At the r2SCAN level, InHfS2 (P6_3/mmc, hexagonal) shows a root-mean-square Fermi velocity of 5.41 10⁵ m/s, a plasma frequency along a of 2.98 eV, a plasma frequency along b of 2.98 eV and a plasma frequency along c of 3.16 eV.
At the r2SCAN+U level, CuPtO2 (Pmmm) shows a largest atomic moment of 0.44 μB, a magnetisation of 0.16 T and a size of the spin polarisation at Fermi level of 65 %.
According to r2SCAN, BeGeP2 (Pna21) has a lattice thermal conductivity in its best direction at 300 K by the Boltzmann equation in r2SCAN of 53.48 W/(m K) and a rise in the lattice thermal conductivity in r2SCAN at 300 K with one isotope of each element of 18.9 %.
At the r2SCAN level, YZrPd6 (P4/mmm, tetragonal) shows a resistivity at 300 K of a square wire 8 nm wide in r2SCAN, with any correction for spin-orbit coupling of 13.5 μΩ cm, a Drude lifetime of the electrons at 300 K of 48.9 fs, a phonon-limited resistivity at 77 K by Ziman's formula in r2SCAN, with any correction for spin-orbit coupling of 0.96 μΩ cm, a plasma energy in r2SCAN of 4.02 eV, a rise of the phonon-limited resistivity with temperature at 300 K in r2SCAN, with any correction for spin-orbit coupling of 0.360 % per K and a ratio of the highest to the lowest resistivity by direction in r2SCAN, with any correction for spin-orbit coupling of 1.12.
According to G₀W₀@r2SCAN (with r2SCAN's spin-orbit coupling added), LuCl3 (R-3c) has a calculated least direct gap by G0W0 with spin-orbit coupling of 7.98 eV and a calculated excess of the least direct gap over the band gap by G0W0 with spin-orbit coupling of 0.24 eV.
According to r2SCAN, the (121) surface of NaBaBr3 (Pnma) (another cut) has a surface energy of 0.25 J/m2.
When MgO (Fm-3m) is measured, the thermal conductivity is 60 W/(m K) (295 K) and the thermal conductivity is 36 W/(m K) (filler material). At the Boltzmann equation in PET-MAD, on a structure that the potential relaxed and DFT didn't level, rock-salt magnesium oxide (temperature: 300) shows a share of the lattice thermal conductivity that is tunnelling between modes at 300 K by the Boltzmann equation in a learned potential of 0.45 %, a share of the heat-carrying phonons' scattering that is by four-phonon collisions at 300 K by the Boltzmann equation in a learned potential of 10.2 %, a free path beyond which half of the heat is carried at 300 K by the Boltzmann equation in a learned potential of 33.9 nm, a lattice thermal conductivity along a at 300 K by the Boltzmann equation in a learned potential of 54.26 W/(m K), a lattice thermal conductivity along b at 300 K by the Boltzmann equation in a learned potential of 54.26 W/(m K) and a lattice thermal conductivity along c at 300 K by the Boltzmann equation in a learned potential of 54.26 W/(m K).
At the r2SCAN+U level, Ba2CuMoO6 (I4/mmm, tetragonal) shows a largest atomic moment of 0.72 μB, a magnetisation of 0.00 T and a lead of parallel spins over the best other order of -23 meV per magnetic atom.